Simulation summary

Within HSE06, CLi2O3 [C2/m] is found to have a calculated smallest direct gap of 6.726 eV. In the lab, CLi2O3 (C2/c) shows an optical gap of 7.5 eV (roughly, between 7.1 and 7.6 eV by the onset's assumed shape, at 295 K, by reflection electron energy loss spectroscopy). AsCd3P [Cmme] was studied in PET-OMAD-S (machine-learned potential) (remark: without LO-TO splitting), where its highest zone-center phonon frequency equals 249 cm-1. B2ClLaO4 [P-1] (at 4 GPa) was studied in r2SCAN (remark: doubtful), where its hole mass (harmonic mean over directions) equals 2.007 m_e. Within GFN1-xTB (tight binding), GeSi11 [P-4m2] (+3.6% biaxial strain in the (001) plane, other dimensions held) is found to have a calculated smallest direct gap of 0.429 eV.